DFT results

Calculations on Sb3AsSe3 [R3m] (+2.4% uniaxial strain along [1-100]) with GW (G0W0 from PBE) yield a calculated smallest direct gap of 1.831 eV. With LDA (VWN), we obtain for a sheet of HfS2 a calculated smallest direct gap of 1.898 eV. With LDA, we obtain for In2AgNaS4 [C2/m] a calculated smallest direct gap of 0.858 eV. Calculations on ordered In0.5Ga1.5O3 [R3] (+2.4% equibiaxial strain in (0001)) with PBE+D3(BJ) yield a calculated smallest direct gap of 1.959 eV. When In0.5Ga1.5O3 (alloy, monoclinic beta-Ga2O3 type (dominant), C2/m) is measured, the band gap is 4.55 eV (film). With PBE, we obtain for ordered Mg0.5Zn0.5O [P-4m2] (+1% equibiaxial strain in (001)) a calculated smallest direct gap of 1.908 eV. When Mg0.5Zn0.5O (alloy, P63mc) is measured, the band gap is 4.5 eV (film). Calculations on TaNbO5 [I4mm] with HSE06 yield a calculated smallest direct gap of 2.649 eV. With PBEsol, we obtain for Ba2TiSnO6 [Pmm2] a calculated smallest direct gap of 2.453 eV. With HSE06@PBE, we obtain for MgCd2ZnS4 [P3m1] (+0.8% uniaxial strain along [11-20]) a calculated smallest direct gap of 2.399 eV. Calculations on TiSi2O6 [C2] with r²SCAN yield a calculated smallest direct gap of 4.835 eV. With PBE+D3(BJ), we obtain for SnMgO2 [P4mm] (at 4 GPa) a calculated smallest direct gap of 1.660 eV. Calculations on a sheet of InSbSeTe2 with HSE06@PBE yield a calculated smallest direct gap of 1.405 eV. With mBJ, we obtain for GaIn2ScO6 [R3] a calculated smallest direct gap of 4.495 eV.